First-principles data

We ran rVV10 on HfSSe in P3m1 (+2% biaxial strain in the (0001) plane) (remark: without LO-TO splitting) and found that its highest phonon wavenumber at q = 0 (without LO–TO splitting) is 296 cm⁻¹. When ordered Mg0.5Cd0.5O in R3m is calculated with mBJ (remark: doubtful), the m_h* (harmonic average over directions) is 1.345 m0. When Sr2Rh3Zn in R-3m is calculated with r2SCAN, the ρ_0 × λ (∥ c) is 55.01 10⁻¹⁶ Ω m². We ran MACE-MPA-0 (machine-learned potential) on CsK4ClI4 in Immm and found that its compression modulus is 11 GPa. When AgIn4AlSe8 in P-42m is calculated with r2SCAN, the electron effective mass m* is 0.16 m0. When MgHgGe2As4 in I-4 is calculated with PBEsol, the stiffness matrix element C44 is 34.82 GPa, the highest Gamma-point phonon wavenumber of the calculated cell is 291.3 cm⁻¹, the ν (Hill average) is 0.307, the aggregate compressional wave velocity V_P is 4.076 km s⁻¹, the isotropic aggregate V_S is 2.152 km s⁻¹ and the Debye characteristic temperature from elastic data is 245.5 K. When B5N3PAs in Imm2 (+0.75% shear strain between [001] and [100]) is calculated with PBEsol, the calculated E_g (direct) is 0.201 eV. We ran HSE06 on SrMg5P4 in P-3m1 and found that its calculated energy band gap is 1.90 eV. We ran PBEsol on Cs2MoOF5 in I4mm (-3.6% biaxial strain in the (001) plane) and found that its largest on-site spin moment is 0.505 μ_B, its energy difference ΔE with respect to the unstrained lattice is 4.122 meV atom⁻¹ and its average of the two in-plane principal stresses (tension taken as positive) is -0.911 GPa. We ran r2SCAN on SrCaYAgSe4 in P2/m (-1.6% biaxial strain in the (001) plane) and found that its energy difference ΔE with respect to the unstrained lattice is 4.079 meV atom⁻¹ and its average of the two in-plane principal stresses (tension taken as positive) is -1.577 GPa. When LaAlSeS in Pm (+1.6% biaxial strain in the (001) plane, other dimensions held) is calculated with HSE06, the calculated E_g (direct) is 1.387 eV. When LiLuSeTe in P3m1 is calculated with PBEsol, the lowest zone-centre optic mode frequency (negative when imaginary) is 82.72 cm⁻¹, the one-third of the trace of the high-frequency dielectric tensor is 6.821, the directionally averaged lattice thermal conductivity κ_L at 300 K is 5.464 W/(m K), the phonon thermal conductivity perpendicular to the c-axis at 300 K is 6.916 W/(m K), the κ_L along the c axis at 300 K is 2.561 W/(m K) and the direction-averaged lattice contribution to the thermal conductivity at 300 K with every element isotopically pure is 5.528 W/(m K). When scheelite-type barium molybdate(VI) in I4_1/a is calculated with LDA, the formation energy is -2.88 eV atom⁻¹. Experimentally, BaMoO4 (I41/a) has a formation enthalpy of -370 kcal/mol (298 K). We ran WC on Ta2Nb3W in Cm (remark: doubtful: it includes the strain energy of another functional's geometry) and found that its formation energy referenced to the C2/m phases of Ta5W and Nb5W is 5.494 meV atom⁻¹. We ran LDA on NaZrPO5 in C2/c and found that its calculated E_g (direct) is 4.051 eV. When Mg2Hg4Se3S3 in P1 is calculated with HSE06, the V/N is 26.5 Å³ per atom. We ran PET-MAD-S 1.6 (machine-learned potential) on Ca3CuAg2 in P4/mmm (remark: without LO-TO splitting) and found that its highest phonon wavenumber at q = 0 (without LO–TO splitting) is 189 cm⁻¹. We ran HSE06 on Ni2CuAl in Pmmm and found that its formation energy is -0.36 eV atom⁻¹. Experimentally, Ni2CuAl (alloy, Pm-3m) has a formation enthalpy of -155.6 kJ/mol (high-temperature direct reaction calorimetry). We ran PET-OMAD-S (machine-learned potential) on In2Ga4P3Sb3 in P3m1 and found that its formation energy is -0.17 eV atom⁻¹. We ran r2SCAN on SrPtPb3 in I4mm (at 5 GPa) and found that its calculated energy band gap is 0.00 eV. When CsInBr2 in R-3m (+1.5% biaxial strain in the (0001) plane) is calculated with B1WC, the calculated energy band gap is 3.29 eV. When Y2BiSbS6 in Pm is calculated with SevenNet-0 (machine-learned potential), the formation energy is -1.16 eV atom⁻¹. We ran PET-OMat-S (machine-learned potential) on BaGe2Si2 in P-3m1 and found that its G_H is 20.28 GPa, its Hill-averaged Young's modulus is 52.77 GPa, its stiffness matrix element C11 is 64.74 GPa, its stiffness matrix element C12 is 41.54 GPa, its stiffness matrix element C13 is 31.84 GPa and its stiffness matrix element C33 is 59.98 GPa. When GaAl4PN4 in P1 is calculated with r2SCAN+D3(BJ) (remark: doubtful: it includes the strain energy of another functional's geometry), the formation energy referenced to the I-4 phases of GaAl4P5 and GaAl4N5 is 149.2 meV atom⁻¹. We ran PET-OMat-S (machine-learned potential) on Na2ScInCl6 in R3 and found that its stiffness matrix element C44 is 7.36 GPa, its ν (Hill average) is 0.331, its aggregate compressional wave velocity V_P is 3.339 km s⁻¹, its isotropic aggregate V_S is 1.678 km s⁻¹ and its Debye characteristic temperature from elastic data is 183.9 K. We ran PBEsol on MoPt in P-6m2 and found that its lowest zone-centre optic mode frequency (negative when imaginary) is 151.5 cm⁻¹, its phonon-induced electrical resistivity parallel to the basal plane at 300 K is 9.369 μΩ·cm, its c-axis resistivity due to electron-phonon scattering at 300 K is 12.36 μΩ·cm, its EPC constant λ is 0.544 and its mean free path l_e of conduction electrons at 300 K is 7.632 nm. When Hf3Cu2 in I4/mmm (at 4 GPa) is calculated with r2SCAN, the D(E) averaged from about 0.2 eV below to about 0.2 eV above E_F is 0.683 states/eV per atom. When AgPS in Pnma is calculated with PBEsol, the Debye characteristic temperature from elastic data is 260.2 K. We ran PBEsol on SrCaRh3Mg in R3m and found that its highest Gamma-point phonon wavenumber of the calculated cell is 329.8 cm⁻¹ and its formation energy referenced to the R-3m phases of Ca2Rh3Mg and Sr2Rh3Mg is 7.875 meV atom⁻¹. When Na3TeF in Pm-3m (-0.8% biaxial strain in the (001) plane) is calculated with LDA (remark: without LO-TO splitting), the highest phonon wavenumber at q = 0 (without LO–TO splitting) is 277 cm⁻¹. We ran revPBE0 on MnRe3Ga4Si4 in I4mm (+1.5% uniaxial strain along [110]) and found that its calculated E_g (direct) is 1.797 eV. When AsPTe3 in Cm is calculated with mBEEF (remark: doubtful: the gap is so narrow that the bands may be inverted), the electron effective mass m* is 0.20 m0.